MnFe (space group P-3m1, no. 164) by PET-OMat-S (machine-learned potential) -> volume 10.8 Å³/atom
Ti4Ta3VN4 (space group I4mm, no. 107) by r2SCAN meta-GGA -> volume 12.4 Å³/atom
Ti3VMoC5 (space group Cm, no. 8) by rMS-RPBEl -> volume 9.9 Å³/atom
Tl2ReCl6 (space group Fm-3m, no. 225) by r2SCAN meta-GGA (remark: not the ground state) -> volume 26.9 Å³/atom
La4Al3InSe8 (space group Cm, no. 8) by PET-OMat-S (machine-learned potential) -> volume 25.6 Å³/atom
Zr3TaSi2 (space group Fmm2, no. 42) by PET-MAD-S 1.6 (machine-learned potential) -> volume 18.4 Å³/atom
Ba2Ni2As2N (space group P-1, no. 2) by MACE-MPA-0 (machine-learned potential) -> volume 21.4 Å³/atom
MnFePd3Ni3 (space group P4mm, no. 99) by PET-OMat-S (machine-learned potential) -> volume 13.0 Å³/atom
K2Na3LiNi2O4 (space group C222) by HSE06 hybrid DFT -> volume 15.6 Å³/atom
Ti4Ag4Cu4AlGa3 (space group P-43m) by DFT (PBEsol) -> volume 14.6 Å³/atom
K4InBr4Cl (space group I4/m) by DFT (PBEsol) -> volume 34.2 Å³/atom
Sc2BiTe (space group R-3m, no. 166) by BEEF-vdW -> volume 27.0 Å³/atom
Ca6HfO8 (space group Fm-3m) by MACE-MPA-0 (machine-learned potential) -> volume 14.8 Å³/atom
K2CuIrH6 (space group P-3m1, no. 164) by DFT (PBEsol) -> volume 13.6 Å³/atom
Mo4CoGaSe7S (space group R3m) by DFT (PBEsol) -> volume 19.4 Å³/atom
YNiAl4Ge2 (space group R-3m, no. 166) by SevenNet-0 (machine-learned potential) -> volume 18.8 Å³/atom
Ba8Ga3FeSe4 (space group Cm, no. 8) by SevenNet-l3i5 (machine-learned potential) -> volume 39.4 Å³/atom
Ba2Se3 (space group I4_1md, no. 109) by DFT (PBEsol) -> volume 30.6 Å³/atom
Zn2Si (space group Fm-3m, no. 225) by PET-MAD-S 1.6 (machine-learned potential) -> volume 16.9 Å³/atom
Fr2NaAgS2 (space group C2/m, no. 12) by r2SCAN meta-GGA -> volume 35.9 Å³/atom
ZnCd5Se3Te3 (space group Pm) by DFT (PBEsol) -> volume 30.1 Å³/atom
CdHgTe2 (space group Pmn21) by Stillinger-Weber (force field) -> volume 36.6 Å³/atom
Sc6Al2O (space group Fm-3m) by SCAN+rVV10 -> volume 19.0 Å³/atom
Ag2Si4Bi5As (space group P1, no. 1) by PET-OMAD-S (machine-learned potential) -> volume 28.2 Å³/atom
Sr2Mn2SnO8 (space group C2/m, no. 12) by r2SCAN meta-GGA -> volume 13.3 Å³/atom
chalcopyrite MgSnAs2 (space group I-42d) by PET-OMAD-S (machine-learned potential) -> volume 27.6 Å³/atom
Y2AlCo3 (space group R-3m, no. 166) by MACE-MPA-0 (machine-learned potential) -> volume 16.2 Å³/atom
Cs4IrSO3 (space group Cm, no. 8) by r2SCAN meta-GGA -> volume 29.0 Å³/atom
Pd2Au2Zn (space group Fmmm, no. 69) by HSEsol -> volume 15.1 Å³/atom
Ta3V3N10 (space group Amm2, no. 38) by MACE-MPA-0 (machine-learned potential) -> volume 11.9 Å³/atom
YbBr2 (space group Pbca) by MACE-MPA-0 (machine-learned potential) -> volume 29.3 Å³/atom [observed: YbBr2 (Pnnm): volume 33.46 Å³/atom (diffraction)]
RbKBa4Bi2O10 (space group C2/m, no. 12) by DFT (PBEsol) -> volume 18.6 Å³/atom